Experimentally, SrTiO3 (Pm-3m) has a bulk modulus of 176 GPa (tausonite, powder, isothermal, static compression). According to MS2, cubic STO has a bulk modulus of 188 GPa. In the lab, GeTe (R3m) shows a formation enthalpy of -49.6 kJ/mol, or -0.257 eV per atom (at 298 K). According to r2SCAN, corrected for spin-orbit coupling, cubic GeTe (Fm-3m) has a formation energy of 0.01 eV/atom. According to revPBE+D3, KTP-type potassium titanyl arsenate has an electronic permittivity of 3.80. According to OFR2, dinickel phosphide (No. 189) has a net magnetic moment of 0.00 μB/atom. In experiments on Cs2NaFeCl6 (Fm-3m), the optical gap is 2.1 eV (roughly, at room temperature, by optical absorption and photoluminescence, on a single crystal). At the r2SCAN0 level, cubic cesium sodium iron chloride shows a calculated least direct gap of 4.38 eV. In experiments on La2MgTiO6 (P21/c), the volume is 12.10 Å³/atom (diffraction). According to AM05, double perovskite lanthanum magnesium titanate has a volume of 12.1 Å³/atom. Measurements on Zr2Ga (I4/mcm) find a = 6.708, c = 5.437 Å (diffraction). According to revTPSS, Zr2Ga (No. 140) has a lattice constant a of 6.657 Å and a lattice constant c of 5.394 Å. When NiO (Fm-3m) is measured, a = 4.19 Å (cF8). At the vdW-DF-cx level, bunsenite (nickel(II) oxide) shows a lattice constant a of 4.137 Å. Experiment gives Bi2O2(SeO3) (Aem2) a volume of 15.91 Å³/atom (293 K, diffraction). At the r2SCANh level, α-Bi2O2(SeO3) shows a volume of 16.1 Å³/atom. In experiments on ScFe2 (P63/mmc), the net moment is 0.967 μB/atom (at 4.2 K, by magnetometry). At the revTPSS level, C14 ScFe2 (No. 194) shows a net magnetic moment of 0.89 μB/atom. At the RPBE level, α-anhydrous borax shows a lattice constant a of 6.711 Å, a lattice constant b of 8.920 Å, a lattice constant c of 10.870 Å, a cell angle α of 93.72 degrees, a cell angle β of 94.05 degrees and a cell angle γ of 91.20 degrees. Measurements on TiNiSn (F-43m) find a Debye temperature of 417 K (calorimetric, low-temperature specific heat). At the DFT-PBE level, half-Heusler titanium nickel tin shows a longitudinal speed of sound of 5.51 km/s, a transverse speed of sound of 3.09 km/s and a Debye temperature of 394 K. Experiment gives Tm2CdS4 (Fd-3m) a band gap of 2.4 eV (spinel). According to r2SCAN with independent particles and HSE06's gap, where absorption reaches 1 per μm, Tm2CdS4 thiospinel (at the r²SCAN equilibrium geometry) (remark: 4f levels left out) has a calculated optical gap of 2.42 eV. At the DFT-HSE06 level, Cs2Hg3S4 (No. 72) shows a formation energy of -0.68 eV/atom. Measurements on MgCr2O4 (Cmcm) find a = 2.851, b = 9.489, c = 9.679 Å (powder, X-ray diffraction, on the paper's own axes). According to revPBE, CaTi2O4-type magnesium chromite has a lattice constant a of 2.881 Å, a lattice constant b of 9.615 Å and a lattice constant c of 9.822 Å. Experimentally, Li2Te (Fm-3m) has a formation enthalpy of -85 kcal/mol (298 K). According to r2SCAN+rVV10, antifluorite lithium telluride has a formation energy of -1.18 eV/atom.